crystal & symmetry & system & theory & remark & result & experiment \\
\hline
Sc2NbZn & P4/mmm & on the lattice of Sc2ZrZn & DFT (r2SCAN) & without LO-TO splitting & maximum zone-center phonon frequency (no LO-TO splitting) 198 1/cm & - \\
WCl6 & R-3 & at 2 GPa & GLLB-SC & - & computed energy band gap 2.77 eV & - \\
trigonal MoV$_5$ & #164 & under biaxial strain of -1.2% in the (0001) plane & DFT-PBEsol & - & electronic density of states near the Fermi level (within about 0.2 eV) 1.429 states/eV per atom; energy difference ΔE with respect to the unstrained lattice 2.012 meV/atom; average in-plane stress (σ$_{xx}$ + σ$_{yy}$)/2 (tensile > 0) -2.083 GPa & - \\
delta′-dititanium nitride & - & (001)-plane biaxial strain: +2%, cell clamped out of plane & hybrid DFT (HSE06) & - & computed energy band gap 0.00 eV & - \\
monoclinic selenium disulfide & #5 & - & DD-RSH-CAM & - & computed E$_g$^dir 3.024 eV & - \\
BaAs2 & P21/m & - & DFT-PBEsol & - & computed energy band gap 0.00 eV & - \\
rhombohedral barium hexafluoroplumbate & #166 & - & MACE-MPA-0 (machine-learned potential) & - & lowest optical phonon frequency at Γ (imaginary shown as negative) 24.53 1/cm & - \\
TiVW6 & P4/mmm & - & hybrid DFT (HSE06) & doubtful: it includes the strain energy of another functional's geometry & formation energy -0.06 eV per atom & - \\
BaIr2As2 & I4/mmm & - & rev-vdW-DF2 & - & electronic density of states near the Fermi level (within about 0.2 eV) 0.555 states/eV per atom & - \\
rhombohedral ZnHgCa$_2$S$_4$ & #160 & - & DFT (LDA) & - & formation energy -1.21 eV per atom & - \\
triclinic Ti$_2$S$_4$Br$_3$Cl & #1 & - & HSE06+D3(BJ) & - & Γ-point frequency of the computational cell's topmost phonon branch 616.4 1/cm & - \\
monoclinic Sr$_2$Ca$_2$Zn$_2$P$_2$BiSb & #8 & - & AM05 & doubtful: it includes the strain energy of another functional's geometry & formation energy -0.84 eV per atom & - \\
tetragonal Fr$_2$AsOClF$_4$ & #107 & - & optB86b-vdW & doubtful: it includes the strain energy of another functional's geometry & formation energy -2.18 eV per atom & - \\
monoclinic Al$_2$InSc$_2$N$_5$ & #12 & - & optB88-vdW & - & computed energy band gap 1.79 eV & - \\
hexagonal cesium magnesium chloride & #194 & - & B3LYP & - & computed energy band gap 6.90 eV & band gap = 8.5 eV \\
Cu2Al2S2TeSe & P1 & - & DFT-PBEsol & without LO-TO splitting & maximum zone-center phonon frequency (no LO-TO splitting) 416 1/cm & - \\